Calculated properties

crystal & symmetry & system & measured & theory & remark & result \\
\hline
AlIn2GaO6 & R3 & - & - & MACE-MPA-0 (machine-learned potential) & without LO-TO splitting & highest optical phonon frequency at Γ 628 cm-1 \\
ordered Hf0.5Zr0.5Se2 & Cmmm, #65 & - & - & PET-OMAD-S (machine-learned potential) & - & ΔE relative to P-4m2 -141.2 meV/atom \\
Sb2Te3 & R-3m & -3% biaxial strain in the (0001) plane & - & PBE+D3(BJ) & - & mean in-plane stress (negative in compression) -2.021 GPa \\
GeScInSe4 & I-4m2, #119 & - & - & MACE-MPA-0 (machine-learned potential) & - & enthalpy of formation -0.76 eV atom⁻¹ \\
beta-quartz GeO2 & P6222 & - & GeO2 (P42/mnm): volume 9.26 Å³/atom (diffraction) & PBEsol & - & V/N 16.7 Å^3/atom \\
AsSbSTe2 & R3m, #160 & - & - & PBE+D3(BJ) & - & density 6.103 g/cm^3; mean nearest-neighbour distance 2.828 Å; a-axis length 4.011 Å; c 28.36 Å; mean bond length between the As site and its 6 nearest neighbours 2.786 Å \\
SbNbCl8 & C2/m & - & - & r2SCAN & - & near-Fermi-level density of states (DOS, window half-width ≈ 0.2 eV) 0.271 states/eV per atom \\
corundum-type indium(III) oxide & - & - & In2O3 (Ia-3): band gap 2.6 eV & r2SCAN & - & calculated Eg^dir 1.858 eV \\